DFT results

| compound | space group | method | V_0 (RPA) [Å3/atom] | experiment |
|---|---|---|---|---|
| Na2Li6PtO6 | R-3, rhombohedral | the RPA on the volume (on PBEsol's orbitals) | 9.19 | - |
| Cs4KBr5 | R-3m | the RPA on the volume (on PBEsol's orbitals) | 44.60 | - |
| SrHgCdF6 | P-6, hexagonal | the RPA on the volume (on PBEsol's orbitals) | 12.94 | - |
| BeAl2S4 | Fd-3m, cubic | the RPA on the volume (on PBEsol's orbitals) | 16.37 | - |
| Ba2ThF8 | I4/mmm, tetragonal | the RPA on the volume (on PBEsol's orbitals) | 20.52 | - |
| Cs2PtTe2 | Immm, orthorhombic | the RPA on the volume (on PBEsol's orbitals) | 37.60 | - |
| hexagonal Li2O2 | P63/mmc | the RPA on the volume (on PBEsol's orbitals) | 8.12 | volume = 8.47 Å³/atom (diffraction) |
| MgSO3·5H2O | P1, triclinic | the RPA on the volume (on PBEsol's orbitals) | 8.53 | - |
| Li6ZnO4 | P42/nmc | the RPA on the volume (on PBEsol's orbitals) | 8.95 | - |
| lithium sulfide | Pnma, orthorhombic | the RPA on the volume (on PBEsol's orbitals) | 14.20 | Li2S (Fm-3m): volume = 15.62 Å³/atom (diffraction) |
| RaAl2Te4 | P4/nbm, tetragonal | the RPA on the volume (on PBEsol's orbitals) | 36.30 | - |
| copper aluminum ditelluride | I-42d, tetragonal | the RPA on the volume (on PBEsol's orbitals) | 27.36 | - |
| BaThI6 | R-3, rhombohedral | the RPA on the volume (on PBEsol's orbitals) | 47.84 | - |
| NaBTeO5 | C2, monoclinic | the RPA on the volume (on PBEsol's orbitals) | 10.00 | - |
| ordered Mg0.75Hg0.25Se | P-43m, cubic | the RPA on the volume (on PBEsol's orbitals) | 26.74 | - |
| CsLaTe2 | R-3m, rhombohedral | the RPA on the volume (on PBEsol's orbitals) | 42.53 | - |